## Pd3Te2 (palladium telluride) (space group Ia-3d)
DFT-r2SCAN results
volume per atom: 22 Å3/atom

## Cr-Ni-Ir compound CrNi2Ir (space group P4/nmm)
DFT-r2SCAN results
volume per atom: 12 Å3/atom

## LuAg3Br6 (space group P21/c)
r2SCAN+rVV10 results
volume per atom: 26 Å3/atom

## NaLiSn2 (space group R-3m)
DFT-r2SCAN results
volume per atom: 26 Å3/atom

## Fe3PtB2 (iron platinum boride) (space group Amm2)
r2SCAN+rVV10 results
volume per atom: 10 Å3/atom

## CuHfTaTe5 (space group C2/m)
r2SCAN+rVV10 results
volume per atom: 29 Å3/atom

## Mn3AsPo2 (space group P63/mmc)
DFT-r2SCAN results
volume per atom: 24 Å3/atom

## NiCu4P2 (nickel copper phosphide) (space group R-3m)
r2SCAN+rVV10 results
volume per atom: 12 Å3/atom

## Cs13Fe17O32 (cesium iron oxide) (space group I-4)
r2SCAN+U results
volume per atom: 18 Å3/atom

## Pt3Te (platinum telluride) (space group I4/mmm), without spin polarization
r2SCAN+rVV10 results
volume per atom: 19 Å3/atom

## Ga2B3 (space group P-3m1)
DFT-r2SCAN results
volume per atom: 12 Å3/atom

## BaAu3GaS4 (barium gold gallium sulfide) (space group C2221)
DFT-r2SCAN results
volume per atom: 25 Å3/atom

## La4SbO4I (space group P-1)
r2SCAN+D4 results
volume per atom: 23 Å3/atom

## LaTiO3 (space group R-3c)
r2SCAN+U results
volume per atom: 13 Å3/atom
experiment: LaTiO3 (Pm-3m): volume 12.05 Å³/atom (diffraction)

## HfN (hafnium nitride) (space group P63/mmc), without spin polarization
DFT-r2SCAN results
volume per atom: 12 Å3/atom
experiment: HfN (Fm-3m): volume 11.53 Å³/atom (diffraction)

## SbAsSe4 (space group P21)
r2SCAN+rVV10 results
volume per atom: 27 Å3/atom

## MnCoB (manganese cobalt boride) (space group Pnma)
DFT-PBEsol results
volume per atom: 9 Å3/atom

## AcS2 (actinium sulfide) (space group Pnma)
DFT-r2SCAN results
volume per atom: 26 Å3/atom

## HPC-Bi2O3
DFT-r2SCAN results
volume per atom: 15 Å3/atom
experiment: Bi2O3 (P-421c): volume 16.91 Å³/atom (diffraction)

## Al4As2Se3 (space group Cmc21)
r2SCAN+rVV10 results
volume per atom: 24 Å3/atom

## SrScO (space group P2/m), no spin
DFT-r2SCAN results
volume per atom: 27 Å3/atom

## PtSi2P4 (space group P2/m)
r2SCAN+rVV10 results
volume per atom: 19 Å3/atom

## TcSi3 (technetium silicide) (space group Cmce)
DFT-r2SCAN results
volume per atom: 16 Å3/atom

## Zn2Sb2S5 (space group P63/mmc)
r2SCAN+rVV10 results
volume per atom: 23 Å3/atom

## Al9P (aluminum phosphide) (space group Cmcm)
DFT-r2SCAN results
volume per atom: 17 Å3/atom

## Ti9Rh7Bi8 (space group F-43m)
r2SCAN+rVV10 results
volume per atom: 20 Å3/atom

## FePO4 (space group I-4)
r2SCAN+U results
volume per atom: 17 Å3/atom
experiment: FePO4 (P3121): volume 13.94 Å³/atom (diffraction)

## Li-Mn-Al compound LiMnAl2 (space group Fm-3m)
DFT-r2SCAN results
volume per atom: 14 Å3/atom

## BiPd2ZrS6 (bismuth palladium zirconium sulfide) (space group Pm)
r2SCAN+rVV10 results
volume per atom: 22 Å3/atom

## Al3CrO6 (aluminum chromium oxide) (space group P321)
r2SCAN+U results
volume per atom: 9 Å3/atom

## Ni2MoO5 (nickel molybdenum oxide) (space group Cc)
r2SCAN+U results
volume per atom: 11 Å3/atom

## Ti3C2 MXene (space group P63/mmc)
DFT-r2SCAN results
volume per atom: 12 Å3/atom